Calculated properties

L21 Fe<sub>2</sub>MnGa [Fm-3m] by r2SCAN meta-GGA (remark: not the ground state; doubtful; without LO-TO splitting) → highest Γ-point phonon frequency 276 cm^-1
Be1 Te4 Zn3 [P-43m], -3% equibiaxial strain in (001) by DFT (PBEsol) (remark: without LO-TO splitting) → highest Γ-point phonon frequency 454 cm^-1
Ta1 Zr5 [P-62m] by PET-OMat-S (machine-learned potential) (remark: without LO-TO splitting) → highest Γ-point phonon frequency 179 cm^-1
Rb2HfBr6 [Fm-3m] by PET-MAD-S 1.6 (machine-learned potential) (remark: without LO-TO splitting) → highest Γ-point phonon frequency 207 cm^-1
Pb2 S3 [R-3m] by rev-vdW-DF2 (remark: without LO-TO splitting) → highest Γ-point phonon frequency 215 cm^-1
Ba3 O2 P2 Se6 [P-3m1], under biaxial strain of +1.5% in the (0001) plane, other dimensions fixed by DFT (PBEsol) (remark: without LO-TO splitting) → highest Γ-point phonon frequency 1052 cm^-1
Ir5 Ru1 [Cmmm], +2% equibiaxial strain in (001) by r2SCAN meta-GGA (remark: without LO-TO splitting) → highest Γ-point phonon frequency 203 cm^-1
ordered PbSi<sub>0.5</sub>Ge<sub>1.5</sub> [Cm] by HSE06 hybrid DFT (remark: without LO-TO splitting) → highest Γ-point phonon frequency 372 cm^-1
NaCa2TaO5 [Immm] by DFT (PBEsol) (remark: without LO-TO splitting) → highest Γ-point phonon frequency 743 cm^-1
ordered Ge<sub>0.25</sub>Si<sub>0.75</sub> [P-6m2], in the unit cell of SnSi<sub>3</sub> by r2SCAN meta-GGA (remark: without LO-TO splitting) → highest Γ-point phonon frequency 440 cm^-1 [experiment: Ge0.25Si0.75 (diamond-type random alloy, Fd-3m): highest zone-centre phonon = 502 cm⁻¹ (film, 300 K, Raman scattering)]
Ge1 La4 P1 [P4/mmm] by PET-MAD-S 1.6 (machine-learned potential) (remark: without LO-TO splitting) → highest Γ-point phonon frequency 247 cm^-1
Cd1 Ga1 Sb1 Se1 [R3m] by DFT (PBEsol) (remark: without LO-TO splitting) → highest Γ-point phonon frequency 221 cm^-1
F6 Zn1 Zr1 [R-3], +1.6% strain along the [0001] axis, no transverse cell relaxation by DFT (PBEsol) (remark: without LO-TO splitting) → highest Γ-point phonon frequency 644 cm^-1
Ni3 S1 [Cmcm], under biaxial strain of +4.5% in the (001) plane, other dimensions fixed by PET-OMat-S (machine-learned potential) (remark: without LO-TO splitting) → highest Γ-point phonon frequency 354 cm^-1
Al2 Mg1 S4 [P-42m] by HSE12 (remark: without LO-TO splitting) → highest Γ-point phonon frequency 500 cm^-1
Ca1 N4 Si2 Zn1 [I-4] by SevenNet-0 (machine-learned potential) (remark: without LO-TO splitting) → highest Γ-point phonon frequency 841 cm^-1
ordered Sn<sub>0.5</sub>Ge<sub>0.5</sub> [Pmna], +2% [010] uniaxial strain by DFT (PBEsol) (remark: without LO-TO splitting) → highest Γ-point phonon frequency 257 cm^-1
NiCo [Pm-3m] by r2SCAN meta-GGA (remark: without LO-TO splitting) → highest Γ-point phonon frequency 253 cm^-1
Ba2 Bi1 K2 Sb1 [P-4m2], -1.5% equibiaxial strain in (100) by DFT (PBEsol) (remark: without LO-TO splitting) → highest Γ-point phonon frequency 129 cm^-1
Ni1 S2 [P-3m1] by rVV10 (remark: without LO-TO splitting) → highest Γ-point phonon frequency 327 cm^-1 [experiment: Ni1 S2 (Pa-3): highest zone-centre phonon = 490 cm⁻¹ (Raman)]
Ag4 Br5 Na1 [I4/mmm], +1.6% equibiaxial strain in (001) by DFT (PBEsol) (remark: without LO-TO splitting) → highest Γ-point phonon frequency 167 cm^-1
ordered Zr<sub>0.25</sub>Ti<sub>0.75</sub>S<sub>2</sub> [R-3m], under an applied pressure of 6 GPa by DFT (PBEsol) (remark: without LO-TO splitting) → highest Γ-point phonon frequency 398 cm^-1
As1 Cl1 Se1 [P3m1], under an applied pressure of 2 GPa by PET-MAD-S 1.6+D3(BJ) (machine-learned potential) (remark: without LO-TO splitting) → highest Γ-point phonon frequency 286 cm^-1
ordered AlTe<sub>0.5</sub>Se<sub>0.25</sub>S<sub>0.25</sub> [R3m] by PET-MAD-S 1.6+D3(BJ) (machine-learned potential) (remark: without LO-TO splitting) → highest Γ-point phonon frequency 444 cm^-1
ordered Mg<sub>0.2</sub>Cd<sub>0.8</sub>S<sub>0.4</sub>Se<sub>0.6</sub> [Imm2], +3% equibiaxial strain in (001) by DFT (PBEsol) (remark: without LO-TO splitting) → highest Γ-point phonon frequency 322 cm^-1
Al2 Pb1 S4 [I422] by DFT (PBEsol) (remark: without LO-TO splitting) → highest Γ-point phonon frequency 498 cm^-1
ordered Ba<sub>0.5</sub>Sr<sub>0.5</sub>O<sub>2</sub> [Cmmm] by r2SCAN meta-GGA (remark: without LO-TO splitting) → highest Γ-point phonon frequency 928 cm^-1
Ag3 As1 Se4 [P-43m] by SevenNet-l3i5 (machine-learned potential) (remark: without LO-TO splitting) → highest Γ-point phonon frequency 238 cm^-1
Ag3VTe4 [P-43m] by vdW-DF (remark: without LO-TO splitting) → highest Γ-point phonon frequency 236 cm^-1
Cu2 S4 Si1 Sr1 [I-42m] by r2SCAN meta-GGA (remark: without LO-TO splitting) → highest Γ-point phonon frequency 520 cm^-1
Ga1 In2 N1 Sb2 [P-4m2] by DFT (PBEsol) (remark: without LO-TO splitting) → highest Γ-point phonon frequency 368 cm^-1
As1 C1 O3 [R-3m] by r²SCAN+D3(BJ)-ATM (remark: without LO-TO splitting) → highest Γ-point phonon frequency 1527 cm^-1